{"compound": "Ca3Fe2Si3O12", "space_group": "Ia-3d", "method": "revTPSS", "computed bandgap [eV]": 1.33}
{"compound": "fluorite CdF2", "space_group": "Fm-3m", "method": "PBEsol", "computed bandgap [eV]": 2.94, "lab value": "band gap 8.0 eV (cubic fluorite)"}
{"compound": "CsCl-type CsBr", "space_group": "No. 221", "method": "HSE06", "computed bandgap [eV]": 5.50, "lab value": "band gap 7.3 eV"}
{"compound": "stannite-type SnZnCu2Se4", "method": "HSEsol", "computed bandgap [eV]": 0.68, "lab value": "SnZnCu2Se4 (I-4): band gap 1.0 eV"}
{"compound": "SrAl2O4", "space_group": "P21", "system": "on the r2SCAN structure", "method": "QSGW", "computed bandgap [eV]": 9.01, "lab value": "optical gap 6.5 eV (onset of fundamental absorption in VUV spectra)"}
{"compound": "antifluorite Na2Se", "system": "structure relaxed with r2SCAN+rVV10", "method": "r2SCANh", "computed bandgap [eV]": 3.22}
{"compound": "AsSeI", "space_group": "P21/c", "method": "r2SCAN0", "computed bandgap [eV]": 3.26}
{"compound": "ferroelectric LiTaO3", "space_group": "R3c", "method": "PBEsol", "computed bandgap [eV]": 3.77, "lab value": "band gap 4.7 eV"}